Within HSE06, tetragonal Y<sub>3</sub>Rh<sub>2</sub>Ag (P4/mmm, tetragonal) (remark: without LO-TO splitting) is found to have an ω<sub>max</sub>(Γ) of 199 cm⁻¹. tetragonal AlNi<sub>3</sub>Pt<sub>4</sub> (I4/mmm, tetragonal) was studied in PET-OMat-S (machine-learned potential) (remark: doubtful: the cell and its end members may not have kept one structure), where its enthalpy of mixing ΔH<sub>mix</sub> from the P4/mmm end members NiPt and AlPt equals -75.96 meV/atom. Within r2SCAN, In3AlSbAs3 (Pmm2) is found to have a mean atomic volume of 28.6 Å³/atom. rhombohedral Pt<sub>2</sub>AgB (R3m, rhombohedral) was studied in PET-OMat-S (machine-learned potential), where its formation energy from the elements equals -0.11 eV/atom. Within HSE06, monoclinic BaAgSn (C2, monoclinic) is found to have an electronic DOS in a window of about ±0.4 eV centered on the Fermi energy of 0.271 states/eV per atom. Within r2SCAN, tetragonal ZrMoGe<sub>2</sub>Sb<sub>2</sub> (P4mm, tetragonal) (remark: doubtful) is found to have an intrinsic resistivity at 300 K of 55.9 μΩ·cm. Within PET-OMat-S (machine-learned potential), YTl2InCl6 (R3) is found to have a formation energy from the elements of -1.70 eV/atom. As measured, MgSiO3 (enstatite, Pbca) has a band gap of 8.8 eV (300 K, normal-incidence specular reflectance). rhombohedral magnesium metasilicate (R32, rhombohedral) was studied in evGW0@r²SCAN, where its calculated lowest direct bandgap equals 8.872 eV. Within HSE03, rhombohedral CdSnSSe (R-3m, rhombohedral) (same cell size and shape as PbSnSSe) is found to have a calculated band-gap energy of 0.78 eV. Within r2SCAN, Al2PAs (Pmc21) (+0.5% uniaxial strain along [100]) (remark: without LO-TO splitting) is found to have an ω<sub>max</sub>(Γ) of 426 cm⁻¹. Within MS2, trigonal Ni<sub>2</sub>In<sub>2</sub>Ge (P-3m1, trigonal) is found to have a calculated band-gap energy of 0.00 eV. Within r²SCAN+rVV10, hexagonal W<sub>2</sub>TiMoTe<sub>8</sub> (P-6m2, hexagonal) (under uniaxial strain of +1.5% in the [11-20] direction) is found to have a c lattice constant of 28.16 Å, a ρ<sub>calc</sub> of 8.028 g/cm³, an average nearest-neighbor distance ⟨d<sub>NN</sub>⟩ of 2.733 Å, a smallest first-neighbour distance of tellurium of 2.725 Å, a first-shell Te bond distance (max.) of 2.755 Å and a mean strain normal to the load axis of -0.353 %. triclinic CsMgBeBr<sub>5</sub> (P1, triclinic) (same cell size and shape as CsMgBeCl<sub>5</sub>) was studied in HSE06+BSE, where its n<sub>BSE</sub>(589 nm) equals 1.928. tetragonal CuPt<sub>4</sub> (I4/m, tetragonal) (biaxially strained by +0.8% in the (001) plane) was studied in HSE06, where its calculated band-gap energy equals 0.00 eV. MgTeO4 (I-4) was studied in PBEsol, where its mean atomic volume equals 21.7 Å³/atom. orthorhombic zirconium(IV) sulfide (Pbca, orthorhombic) was studied in revM06, where its calculated lowest direct bandgap equals 3.428 eV. cubic MgTiCuZn (F-43m, cubic) was studied in LDA, where its electronic DOS in a window of about ±0.2 eV centered on the Fermi energy equals 0.534 states/eV per atom and its Fermi velocity averaged over the Fermi surface equals 4.200 10⁵ m/s. triclinic KLaIn<sub>2</sub>I<sub>5</sub>Cl (P1, triclinic) was studied in r2SCAN, where its mean atomic volume equals 46.6 Å³/atom. Within LDA, tetragonal TiPtPd<sub>2</sub> (P4/mmm, tetragonal) (same cell size and shape as HfPtPd<sub>2</sub>) is found to have an electronic DOS in a window of about ±0.2 eV centered on the Fermi energy of 0.472 states/eV per atom and a Fermi velocity averaged over the Fermi surface of 2.192 10⁵ m/s. cubic PtIn<sub>2</sub> (Fm-3m, cubic) was studied in HSE03+SOC, where its electronic DOS in a window of about ±0.2 eV centered on the Fermi energy equals 0.348 states/eV per atom and its Fermi velocity averaged over the Fermi surface equals 12.15 10⁵ m/s. χ-WCo<sub>3</sub> (biaxially strained by -2% in the (0001) plane) was studied in r2SCAN, where its lowest ω<sub>opt</sub>(Γ) (< 0 if imaginary) equals 110.2 cm⁻¹. rhombohedral HgZn<sub>2</sub>In<sub>2</sub>O<sub>6</sub> (R3m, rhombohedral) was studied in r²SCAN+D3(BJ)-ATM, where its calculated band-gap energy equals 0.35 eV. Within r2SCAN, triclinic Mg<sub>5</sub>CdS<sub>2</sub>Se<sub>4</sub> (P1, triclinic) is found to have a harmonic average of the effective mass of holes over crystal directions of 0.584 m0. Within HSE06, RbK2LaCl6 (R3) (+4.5% strain along the [0001] axis, no transverse cell relaxation) is found to have a calculated lowest direct bandgap of 6.601 eV. Within HSEsol, orthorhombic Pb<sub>2</sub>OFI (Cmme, orthorhombic) is found to have a mean atomic volume of 23.0 Å³/atom. Within HSE06, monoclinic Ti<sub>4</sub>MoWC<sub>4</sub> (Pm, monoclinic) (biaxially strained by -0.75% in the (001) plane) is found to have a calculated band-gap energy of 0.00 eV. monoclinic Ag<sub>2</sub>HgSiTe<sub>2</sub>Se<sub>2</sub> (Pc, monoclinic) was studied in r²SCANh+SOC, where its mean atomic volume equals 28.3 Å³/atom. cubic ScWV<sub>4</sub> (F-43m, cubic) was studied in PBEsol, where its mean atomic volume equals 14.7 Å³/atom. monoclinic Hf<sub>4</sub>Te<sub>3</sub>Se (C2, monoclinic) was studied in SG4, where its mean atomic volume equals 21.7 Å³/atom. trigonal IrAg<sub>2</sub>CuAl<sub>4</sub> (P3m1, trigonal) was studied in r2SCAN, where its mean atomic volume equals 15.7 Å³/atom. Within r2SCAN, Ca2HgZnTe4 (R3m) (remark: doubtful) is found to have a one-third of the trace of the high-frequency dielectric tensor of 6.610 and an isotropically averaged refractive index n(λ → ∞) of 2.571. When MgZnAg2 (Fm-3m) is measured, the volume is 16.78 Å³/atom (diffraction). Within r2SCAN, cubic MgZnAg<sub>2</sub> (Fm-3m, cubic) is found to have a mean atomic volume of 16.6 Å³/atom.